Calculated properties

| Formula | Symmetry | Case | Method | Remark | Result | expt. |
|---|---|---|---|---|---|---|
| Zr₃Mn₃Bi₂ | R32, no. 155 | ferromagnetically ordered | LDA (VWN) | - | DOS within ~0.4 eV of EF 1.091 states/eV per atom; degree of spin polarisation around EF -13.78 %; maximum local spin moment 2.434 μB | - |
| ZrSeTe | - | 2D form | HSE | doubtful: this k-mesh is coarse for a metal | electron affinity (EA) 4.69 eV | - |
| WTiV₂Si₄ | Pmm2, no. 25 | under biaxial strain of -1.5% in the (100) plane | WC | - | DOS within ~0.2 eV of EF 0.469 states/eV per atom | - |
| CuI | P4/nmm | +2% uniaxial strain along [110] | PBE+D3(BJ) | - | mean atomic volume 25.5 Å³/atom | unstrained CuI (F-43m): volume 29.08 Å³/atom (diffraction) |
| NaPd₃ | I4/mmm, no. 139 | (001) biaxial strain, ε∥ = +3%, ε⊥ = 0 | PET-OMat-S (machine-learned potential) | - | energy relative to the unstrained structure 17.59 meV per atom; mean in-plane stress σ∥ (positive = tensile) 5.331 GPa | - |
| quartz (SiO₂) | P3₁21, no. 152 | 10 GPa | GGA-PBE | - | cell parameter a 4.669 angstrom; lattice constant c 5.265 angstrom; D_calc 3.011 g cm⁻³; average nearest-neighbor distance ⟨dNN⟩ 1.615 angstrom; shortest O–neighbor distance in the first coordination shell 1.615 angstrom; longest O–neighbour distance in the first coordination sphere 1.624 angstrom | SiO2 (low quartz (α-quartz), P3121) at ambient pressure: a = 4.913 Å; SiO2 (β-quartz (low-temperature, trigonal), P3121) at ambient pressure: density 2.65 g/cm³ (298 K) |
| InGaN₂ | P4̄m2, no. 115 | under biaxial strain of -3% in the (001) plane | GGA-PBE | without LO-TO splitting | highest phonon wavenumber at q = 0 (without LO–TO splitting) 626 cm-1 | - |
| BaRbFe₄As₄ | Cmmm, no. 65 | ferromagnetically ordered | GGA-PBE | - | DOS at the Fermi level 0.890 states/eV per atom; degree of spin polarisation around EF -64.24 %; maximum local spin moment 0.558 μB | - |
| Ta₂NbN₃ | Imm2, no. 44 | uniaxially strained by -2.25% along [010] | GGA-PBEsol | - | cell parameter a 2.941 angstrom; b-axis length 16.82 angstrom; lattice constant c 5.094 angstrom; D_calc 13.09 g cm⁻³; average nearest-neighbor distance ⟨dNN⟩ 2.198 angstrom; shortest N–neighbor distance in the first coordination shell 2.192 angstrom | - |
| Ca₆N₂PSb | P4/mmm, no. 123 | - | GGA-PBEsol | - | minimum optical phonon frequency ω_min at the Γ point (imaginary modes negative) 91.52 cm-1 | - |
| VN | P4/nmm, no. 129 | - | SevenNet-l3i5 (machine-learned potential) | - | mean atomic volume 8.7 Å³/atom | VN (Fm-3m): volume 8.79 Å³/atom (diffraction) |
| Ga₂Al₃P₂As₃ | R3m, no. 160 | - | PET-MAD-S 1.6 (machine-learned potential) | - | E_f -0.58 eV per atom | - |